Simulation summary

Task: estimate the r2SCAN meta-GGA result for Sc5MgSi (C2/c).
Answer: volume 23.1 Å3/atom

Q: What does r2SCAN meta-GGA give for BaLa5Ir3 (Pnma)?
A: The volume is 35.4 Å3/atom.

Task: estimate the r2SCAN+rVV10 result for Cr2SiSe5 (P-1).
Answer: volume 23.2 Å3/atom

Q: What does r2SCAN+rVV10 give for Nb2Te5 (C2/m)?
A: The volume is 28.2 Å3/atom.

Task: estimate the r2SCAN+rVV10 result for HoGaBr6 (P21/c) (ISPIN = 1).
Answer: volume 33.1 Å3/atom

Q: What does r2SCAN meta-GGA give for HfMo2O6 (P42/mnm)?
A: The volume is 11.8 Å3/atom.

Task: estimate the r2SCAN meta-GGA result for Ca2TiF6 (P-1).
Answer: volume 13.0 Å3/atom

Task: estimate the r2SCAN meta-GGA result for MoCrB4 (P3m1).
Answer: volume 8.6 Å3/atom

Q: What does r2SCAN meta-GGA give for BaSrIn2Se5 (Pbca)?
A: The volume is 30.6 Å3/atom.

Task: estimate the r2SCAN meta-GGA result for MoSi3 (I4/mmm).
Answer: volume 14.4 Å3/atom

Q: What does r2SCAN meta-GGA give for Ta3CN (P3m1)?
A: The volume is 12.7 Å3/atom.

Q: What does r2SCAN+rVV10 give for Sn2Ge2Sb5 (P6/mmm)?
A: The volume is 26.1 Å3/atom.

Task: estimate the r2SCAN+U result for AlVBO4 (P4122).
Answer: volume 8.1 Å3/atom

Task: estimate the r2SCAN meta-GGA result for Dy2MgS4 (Pbam).
Answer: volume 21.3 Å3/atom

Q: What does r2SCAN meta-GGA give for Y2ScZrO5N (P31m)?
A: The volume is 13.7 Å3/atom.

Task: estimate the r2SCAN+rVV10 result for LaSc2NbS6 (R-3m).
Answer: volume 21.4 Å3/atom

Q: What does r2SCAN meta-GGA give for Cu15O12(AsO4)2 (P-1)?
A: The volume is 10.7 Å3/atom.

Q: What does HSE06 hybrid DFT give for BeAl2GeO6 (Pna21) (ISPIN = 1)?
A: The volume is 8.5 Å3/atom.

Q: What does r2SCAN meta-GGA give for Fe2MnGa (P4/mmm)?
A: The volume is 12.6 Å3/atom.

In experiments on CuSe (P63/mmc), the volume is 19.31 Å³/atom (diffraction).
Q: What does r2SCAN+rVV10 give for CuSe (F-43m) (ISPIN = 1)?
A: The volume is 19.9 Å3/atom.

Task: estimate the r2SCAN meta-GGA result for V2SF4 (P4/nmm).
Answer: volume 14.9 Å3/atom

Task: estimate the r2SCAN meta-GGA result for CaIn2TiO6 (Pc).
Answer: volume 12.1 Å3/atom

Task: estimate the r2SCAN meta-GGA result for TiIr2O6 (P-421m).
Answer: volume 10.6 Å3/atom

Task: estimate the r2SCAN meta-GGA result for Co3RhSi2 (P21/m).
Answer: volume 11.5 Å3/atom